Calculated properties

Q: What does r²SCAN give for MnAgZnIn [P4mm] (remark: without LO-TO splitting)?
A: The highest optical phonon frequency at Γ is 194 cm^-1.

Task: estimate the PBEsol result for LaAg3Ga [Cm] (remark: without LO-TO splitting).
Answer: highest optical phonon frequency at Γ 221 cm^-1

Q: What does PET-OMat-S+D3(BJ) (machine-learned potential) give for AsSeBr [P3m1] (remark: without LO-TO splitting)?
A: The highest optical phonon frequency at Γ is 264 cm^-1.

Q: What does rVV10 give for Sn3GeS2Se6 [P3m1] ((0001) biaxial strain, ε = +0.8%) (remark: without LO-TO splitting)?
A: The highest optical phonon frequency at Γ is 289 cm^-1.

Q: What does PBEsol give for K2Li2ThO4 [C2/m] (remark: without LO-TO splitting)?
A: The highest optical phonon frequency at Γ is 563 cm^-1.

Q: What does MEAM (force field) give for YPd [Cmcm] (remark: without LO-TO splitting)?
A: The highest optical phonon frequency at Γ is 202 cm^-1.

Q: What does PET-OMat-S (machine-learned potential) give for SiC [C2/m] (-3.6% [100] uniaxial strain, lateral dimensions fixed) (remark: without LO-TO splitting)?
A: The highest optical phonon frequency at Γ is 1022 cm^-1.
When unstrained SiC (3-layer polytype, F-43m) is measured, the highest zone-centre phonon is 795 cm⁻¹ (Raman).

Q: What does HSEsol give for MnFeZn4 [P4/mmm] (remark: doubtful; without LO-TO splitting)?
A: The highest optical phonon frequency at Γ is 234 cm^-1.

Task: estimate the HSE06 result for HfSn2PtS8 [C2/m] (remark: without LO-TO splitting).
Answer: highest optical phonon frequency at Γ 344 cm^-1

Q: What does PET-OMAD-S (machine-learned potential) give for TiTa4 [R-3m] ((0001) biaxial strain, ε = -3.6%) (remark: without LO-TO splitting)?
A: The highest optical phonon frequency at Γ is 218 cm^-1.

Q: What does rev-vdW-DF2 give for Pb5S2Se3 [I4/mmm] (remark: without LO-TO splitting)?
A: The highest optical phonon frequency at Γ is 185 cm^-1.

Q: What does r²SCAN give for SnSi7 [P-4m2] ((001) biaxial strain, ε = +1.2%) (remark: without LO-TO splitting)?
A: The highest optical phonon frequency at Γ is 485 cm^-1.

Q: What does PBEsol give for Mg2Zn3SSe4 [R3m] ((10-10) biaxial strain, ε = -0.8%) (remark: without LO-TO splitting)?
A: The highest optical phonon frequency at Γ is 337 cm^-1.

Q: What does PET-OMAD-S (machine-learned potential) give for ZrNbRe2 [P4/mmm] (+2.25% shear strain between [100] and [001]) (remark: without LO-TO splitting)?
A: The highest optical phonon frequency at Γ is 265 cm^-1.

Task: estimate the HSE06 result for IrPTe [P213] (remark: without LO-TO splitting).
Answer: highest optical phonon frequency at Γ 398 cm^-1

Task: estimate the r2SCAN+D3(BJ)-ATM result for YScAl2N4 [C2/m] (remark: without LO-TO splitting).
Answer: highest optical phonon frequency at Γ 693 cm^-1